Computed values

When MnZn$_5$Te$_6$ [P3m1] is calculated with DFT (PBE), the maximum local spin moment is 4.270 Bohr magnetons.

We ran DFT (PBEsol) on MgHf$_2$O$_5$ [Cmcm] (-0.5% biaxial strain in the (010) plane) and found that its mean atomic volume is 13.0 A^3/atom.

We ran PET-OMat-S (machine-learned potential) on ordered Si$_{0.5}$Ge$_{0.5}$ [C2/m] and found that its Debye temperature from elastic constants is 436.5 K.

We ran B3LYP on ordered Sn$_{0.5}$Ge$_{0.5}$C$_3$ [P-42m] (at 6 GPa) and found that its calculated E$_g$ is 2.34 eV.

When ScTaO$_4$ [P-4m2] is calculated with HSEsol, the calculated E$_g$ is 3.99 eV.

We ran HSE06 hybrid DFT on GeSnSSe [R3m] (+1% biaxial strain in the (0001) plane) and found that its calculated E$_g$ is 0.32 eV.

When CaRuO2S [P4/mmm] is calculated with AM05, the near-Fermi-level density of states (DOS, window half-width ≈ 0.2 eV) is 0.544 states/eV per atom.

When Hf$_2$GeSiO$_8$ [C2/m] is calculated with DFT (PBE), the reciprocal of the direction-averaged inverse hole effective mass is 1.780 m0.

We ran PET-MAD-S 1.6 (machine-learned potential) on Li$_2$AuGe [F-43m] and found that its mean atomic volume is 14.7 A^3/atom. In experiments on it, the volume is 14.68 Å³/atom (diffraction).

We ran MACE-MPA-0 (machine-learned potential) on In$_3$P$_2$Sb [I-4m2] (remark: without LO-TO splitting) and found that its highest Γ-point phonon frequency is 298 cm⁻¹. In the lab, In3P2Sb (alloy, F-43m) shows a highest zone-centre phonon of 295 cm⁻¹ (film, room-temperature Raman scattering).

When wurtzite GaP [P63mc] (+4.5% biaxial strain in the (11-20) plane, other dimensions held) is calculated with GFN1-xTB (tight binding), the strain-induced change in total energy is 42.50 meV atom⁻¹ and the avg. in-plane stress (+ = tension) is 6.049 GPa.

When CsCl-type ZrCu is calculated with DFT-LDA, the near-Fermi-level density of states (DOS, window half-width ≈ 0.2 eV) is 1.293 states/eV per atom and the Fermi velocity averaged over the Fermi surface is 3.215 10⁵ m/s.